{"compound": "Zr₃Sn", "space_group": "P6₃/mmc, No. 194", "method": "DFT-r2SCAN", "average volume per atom [Å³ per atom]": 22.3, "lab value": "Zr3Sn (Pm-3n): volume 22.31 Å³/atom (diffraction)"}
{"compound": "K2LiInP2", "space_group": "Ibam", "method": "r²SCAN+rVV10", "average volume per atom [Å³ per atom]": 24.8}
{"compound": "NaVMoO6", "space_group": "P3", "method": "DFT-r2SCAN", "ε_∞": 4.33, "frequency of the softest optical mode at the Brillouin-zone center [cm⁻¹]": 157, "ω_max(Γ) with LO–TO splitting [cm⁻¹]": 899, "frequency of the softest polar mode [cm⁻¹]": 157, "static birefringence": 3.08}
{"compound": "TcPdAl₂", "space_group": "Fm-3m, No. 225", "method": "DFT-PBE", "formation energy per atom [eV atom⁻¹]": -0.62}